Computed values

ordered ScTe₀.₅S₀.₅ [R3m]
functional: r2SCAN+rVV10
magnetic moment: 0.00 μB/atom

NbW2B [Cmcm], (170) surface
functional: GGA-PBEsol
work function: 4.75 eV

Co2NbGa [Fm-3m]
functional: r²SCAN
volume: 13.0 Å³/atom
observed: volume = 13.17 Å³/atom (diffraction)

Zr2GeO2S [P4/nmm]
functional: r²SCAN
bulk modulus: 161 GPa

(001)-oriented Ta₄Rh₉Pt₇ surface [P4/mmm]
functional: r²SCAN
surface energy: 2.05 J/m2

(010)-oriented CrB-type tantalum monoboride surface
functional: r²SCAN
remark: on (010), nearest to Ta
barrier to splitting adsorbed NH3 in r2SCAN: 0.41 eV
transition-state energy for splitting NH3 in r2SCAN: -0.94 eV
energy of NH3's fragments side by side in r2SCAN: -3.22 eV

Na2B4N5H [Pnma]
functional: GGA-PBEsol
shear modulus: 35 GPa
Young's modulus: 89 GPa

Pb15TiO17 [Pmm2]
functional: r2SCAN+rVV10
bulk modulus: 39 GPa

CaY₆ZrON₇ [P4/mmm]
functional: r2SCAN+rVV10
surface energy of the lowest termination of the easiest face: 0.91 J/m²

CaAgAsO₄ [Cmcm]
functional: the study of doping limits (r2SCAN, against HSE06's band edges)
p-type doping limit above the valence-band top: 0.65 eV
n-type doping limit below the conduction-band bottom: 1.27 eV
lower doping limit: 0.65 eV

TiPt5Si [P4/mmm]
functional: r²SCAN
density: 16.40 g/cm³
energy above competing phases: -30 meV/atom
cohesive energy: 6.28 eV/atom
states at Fermi level: 0.20 per eV per atom

La₃₂BTe₂₃ [I4̄]
functional: r2SCAN+rVV10
formation energy: -1.48 eV/atom

Y₃BiO₆ [Ia3̄]
functional: HSE
magnetic moment: 0.00 μB/atom

enargite-type copper(I) tetrathiophosphate
functional: DD-RSH-CAM with spin-orbit coupling
calculated excess of the least direct gap over the band gap by DD-RSH-CAM: 0.16 eV

Na₂Li₉CuV₁₂O₃₆ [C2]
functional: r²SCAN
formation energy: -2.48 eV/atom

KSc₂ThTe₂ [P4/mmm]
functional: r²SCAN
magnetic moment: 0.00 μB/atom

Ba7Si21N32 [Pm]
functional: r²SCAN
formation energy: -1.32 eV/atom

Mg₁₁RuW₁₂O₄₈ [C2]
functional: r2SCANh
volume: 10.8 Å³/atom

CdBe₃S₄ [P2₁], P_S defect
functional: the study of a defect (r2SCAN+rVV10, along one configuration coordinate)
room-temperature width of the acceptor's emission band: 0.37 eV
defect's Huang-Rhys factor: 8.2

Sr5Ir2O9 [P321]
functional: r2SCANh
calculated band gap: 1.19 eV

ordered LaAs₀.₅P₀.₅ [R3̄m]
functional: r2SCAN+rVV10
volume: 28.6 Å³/atom

Hf₅Rh₂In₄ [Pbam]
functional: r²SCAN
magnetic moment: 0.00 μB/atom

Ru₄ZnAl₂Sn [P4/mmm]
functional: r2SCAN+rVV10
volume: 14.0 Å³/atom

TlAuS2 [Pmna]
functional: r²SCAN
volume: 25.4 Å³/atom